rev-vdW-DF2 predicts that TiMoSe₄ (P6̄m2, No. 187) (remark: doubtful) has an average DOS within approximately ±0.2 eV of the Fermi level of 0.223 states/eV per atom.
GGA-PBE predicts that beta-tin Si (I41/amd) has a softest optical mode frequency at q = 0 (negative if unstable) of 142.9 cm-1.
GGA-PBE predicts that Ti₃Pb (P6₃/mmc, No. 194) (keeping the Ti₃Sn lattice) has an average DOS within approximately ±0.2 eV of the Fermi level of 1.060 states/eV per atom.
GGA-PBEsol gives InGaMgO₄ (R3m, No. 160) (-0.5% uniaxial deformation along [0001]) (remark: doubtful) a harmonic average of the effective mass of holes over crystal directions of 2.886 m0.
DFT-LDA gives NaSrHg₂ (Fm3̄m, No. 225) an average volume per atom of 24.9 Å³ per atom.
GGA-PBEsol gives Ti3Nb2C2N3 (Imm2) (-1.5% biaxial strain in the (001) plane) a calculated energy gap of 0.00 eV.
GFN1-xTB (tight binding) gives WMoSe4 (C2/m) (-4.5% uniaxial strain along [010], other dimensions held) (remark: doubtful) a conduction-band effective mass of 0.63 m0.
Tersoff (force field) predicts that SiGe (Ama2) (+3% shear strain between [001] and [010]) has a softest optical mode frequency at q = 0 (negative if unstable) of 121.8 cm-1.
GGA-PBEsol gives ordered CoGe₀.₅Si₀.₅ (Pmn2₁, No. 31) a total magnetic moment per atom of 0.13 μ_B/atom.
GGA-PBEsol predicts that GdZn2 (P6/mmm) (at 3 GPa) has a Fermi velocity averaged over the Fermi surface of 4.160 10⁵ m/s, a near-EF spin polarization of 12.95 % and a maximum local spin moment of 7.070 μ_B.
PBE0 predicts that rhombohedral barium titanate (under biaxial strain of -3% in the (0001) plane) has a calculated energy gap of 4.17 eV. In experiments on unstrained BaTiO3 (P4mm), the band gap is 3.2 eV.
GGA-PBE predicts that Ta₅NbC₆ (P6̄, No. 174) has an average DOS within approximately ±0.4 eV of the Fermi level of 0.511 states/eV per atom.
DFT-LDA predicts that iron(II) oxide (FeO) (Fm3̄m, No. 225) (under biaxial strain of +2% in the (001) plane, other dimensions fixed) (remark: doubtful) has an average DOS within approximately ±0.2 eV of the Fermi level of 0.906 states/eV per atom, a near-EF spin polarization of -52.81 % and an E_strain of 7.054 meV atom⁻¹.
r²SCAN+rVV10 gives h-boron nitride (under biaxial strain of +1% in the (0001) plane) a lattice parameter a of 2.526 Å, a lattice parameter c of 6.545 Å, a volumetric mass density of 2.278 g/cm3, a mean nearest-neighbor separation of 1.459 Å, a min. B–1NN distance of 1.459 Å and a d_max from B to its first coordination shell of 1.459 Å. As measured, unstrained BN (hexagonal (B12), P63/mmc) has a = 2.51, c = 6.7 Å. As measured, unstrained BN (hexagonal, P63/mmc) has a density of 2.2 g/cm³.
GGA-PBE gives AuCuSn₂ (P3̄m1, No. 164) (-1.2% uniaxial deformation along [0001]) an average DOS within approximately ±0.2 eV of the Fermi level of 0.336 states/eV per atom, a Fermi velocity averaged over the Fermi surface of 11.30 10⁵ m/s, an E_strain of 1.177 meV atom⁻¹ and a stress along the uniaxial loading direction (positive for tension) of -1.367 GPa.
GGA-PBEsol gives Cd₃Se₂Te (Cmc2₁, No. 36) (under biaxial strain of -2% in the (010) plane) a calculated lowest direct band-gap energy E_dir of 0.151 eV.